## trigonal In₅Al₃P₅As₃ in #156
DFT-r2SCAN results
remark: without LO-TO splitting
highest zone-center phonon: 437 cm⁻¹

## monoclinic BaSrLa₂Au₄Sn₄ in #12
optB86b-vdW results
remark: doubtful: it includes the strain energy of another functional's geometry
formation energy: -0.8 eV per atom

## SiP in P-3m1, -1% biaxial strain in the (0001) plane
DFT (LDA) results
volume: 20 Å³ per atom
experiment: unstrained SiP (Cmc21): volume = 20.64 Å³/atom (293 K, diffraction)

## trigonal Pd₉MgZn₂ in #164
AM05 results
formation energy: -0.3 eV per atom